rev-vdW-DF2 gives Ti2CN(10-10) [#166] (3.5 Å film) a near-Fermi-level density of states (DOS, window half-width ≈ 0.2 eV) of 0.378 states/eV per atom. HSE06 gives S at the Br position (SBr) in potassium bromide [#166] (under -2.4% of biaxial strain in the (111) plane, 1 in 16) a theoretical widest gap in the density of states around EF of 2.799 eV, a theoretical HOMO-LUMO gap of 1.958 eV, a total spin moment per cell of 1 μB and a highest spin magnetic moment among all atomic sites of 0.509 μB. When undoped KBr (rock salt, Fm-3m) is measured, the band gap is 7.4 eV (mostly low-temperature values). PBEsol gives ordered Sc0.5In0.5N [#123] a theoretical band-gap energy of 0.33 eV. PBE gives sodium aurate(100) [#12] (11.9 Å film) a surface formation energy of 0.20 J/m². HSE06@PBE gives As at the P position (AsP) in α-LiMgP (1 in 16) a theoretical widest gap in the density of states around EF of 2.156 eV and a theoretical HOMO-LUMO gap of 2.156 eV. Experiment gives undoped LiMgP (cubic MgAgAs type (C1b, half-Heusler), F-43m) a band gap of 2.3 eV (powder, 300 K, UV-Vis diffuse reflectance). PBEsol predicts that La2Ni2I(11-20) [#187] (6.1 Å film) has a surface formation energy of 1.01 J/m². WC gives lacunar spinel GaNb4Se8 a near-Fermi-level density of states (DOS, window half-width ≈ 0.4 eV) of 0.491 states/eV per atom. PBE predicts that neutral H in an interstitial position (H_i) in ordered Ge0.375Si0.625 [#156] (32-atom cell) has a theoretical HOMO-LUMO gap of 0.000 eV. r²SCAN+D3(BJ) predicts that BiSbSe2Te [#160] has a volume per atom of 29.8 A^3/atom. PBE+D3(BJ) gives Cl at the S position (ClS) in molybdenite (molybdenum disulfide) [#194] (under +3.6% of biaxial strain in the (0001) plane, 1 in 16) a lattice constant a of 3.261 Å, a c of 11.93 Å, an average distance from the dopant site to its 3 nearest neighbors of 2.526 Å and a lattice volume change on a per-atom basis of 0.044 %. HSEsol gives Cs4CdAsP [#160] a theoretical widest gap in the density of states around EF of 1.248 eV and a theoretical HOMO-LUMO gap of 1.248 eV. LDA gives Bi at the Ge position (BiGe) in ordered Ge0.1Si0.9 [#82] (1 in 4) a theoretical widest gap in the density of states around EF of 0.460 eV and a theoretical HOMO-LUMO gap of 0.000 eV. SCAN predicts that the neutral Se vacancy (VSe) in a sheet of CdSbSe3 (30-atom cell) (remark: doubtful) has an EA of 4.86 eV. r2SCAN predicts that the (10-10) surface of Sc2Al [P63/mmc] (16.8 Å film) has a near-Fermi-level density of states (DOS, window half-width ≈ 0.2 eV) of 0.920 states/eV per atom. r²SCAN+rVV10 gives S substituting for P (next to 6 Nb) in TaNb3As2P2 [Cm] (25% S) a near-Fermi-level density of states (DOS, window half-width ≈ 0.4 eV) of 0.265 states/eV per atom. PBEsol+D3 gives a freestanding sheet of HgSbS3 an EA of 4.77 eV. PET-OMat-S (machine-learned potential) gives ordered Ta0.5Nb0.5As0.5P0.5(010) [#44] (6.8 Å film) a surface formation energy of 2.31 J/m². PBE gives D024 HfPd3(0001) [#194] (11.6 Å film) a mean nearest-neighbour (NN) spacing of 2.742 Å, a film thickness (nucleus to nucleus) of 9.289 Å and a shortest interatomic distance of 2.709 Å. PBEsol predicts that the neutral As vacancy (VAs) (next to 1 Cd, 4 Mg and 2 Zn) in ordered Mg2Cd0.5Zn0.5As2 [#1] (30-atom cell) has an average outward relaxation of the first-neighbor shell around the defect of -0.111 Å and a greatest distance moved by any host atom of 0.752 Å. r2SCAN gives the neutral Sc vacancy (VSc) in YScInN3 [#107] (30-atom cell) an average outward relaxation of the first-neighbor shell around the defect of 0.237 Å and a greatest distance moved by any host atom of 0.374 Å. PBEsol gives FeB-type hafnium monosilicide(100) (6.8 Å film) a workfunction of 2.95 eV. PBE predicts that Sb at the Si position (Sb_Si) (next to 6 Ni and 3 V) in VNiSi [#189] (11.1% Sb) (remark: not the ground state) has a near-Fermi-level density of states (DOS, window half-width ≈ 0.4 eV) of 0.947 states/eV per atom, a degree of spin polarisation around EF of 15.10 %, a total spin moment per cell of 6.636 μB and a highest spin magnetic moment among all atomic sites of 0.896 μB. PET-MAD-S 1.6 (machine-learned potential) predicts that a neutral Ga-on-Cu antisite (GaCu) in BaCuGaP2 [#119] (25-atom cell, from the pure elements) has a formation energy E_f of 0.90 eV. LDA+U predicts that Cl at the O position (ClO) in alpha-sodium cobalt oxide (25% Cl) (remark: doubtful: the moment doesn't fit the electron count, so bands are partly filled on this k-mesh) has a theoretical widest gap in the density of states around EF of 0.431 eV and a theoretical HOMO-LUMO gap of 0.000 eV. PBEsol gives the (11-20) surface of SrPtZnGa [R3m] (6.5 Å film) a workfunction of 2.92 eV. PBEsol gives GeSi5N8 [Pm] a lattice constant a of 7.678 Å, a b-axis lattice constant of 2.939 Å, a c of 7.701 Å and a cell angle beta (conventional cell) of 119.8 degrees. PET-OMat-S (machine-learned potential) gives ordered Ta0.5Nb0.5P [#7] a formation energy of -0.95 eV/atom. PBE predicts that a (001) film of W2Mo (about 14 Å thick) has a workfunction of 4.16 eV. SevenNet-l3i5 (machine-learned potential) predicts that Mn3Ge [#194] has a formation energy of -0.10 eV/atom. HSE06@PBE gives a freestanding sheet of BiSb3S3Te3 [#8] (2 layers) (remark: doubtful: the step to a band edge, which was taken from another method's bands, may not hold here) a theoretical minimum vertical band gap of 0.603 eV. r2SCAN gives a freestanding sheet of ZrSSe (remark: doubtful) an EA of 5.07 eV. r2SCAN gives PtNiSi2(010) [#26] (22.9 Å film) a workfunction of 4.71 eV.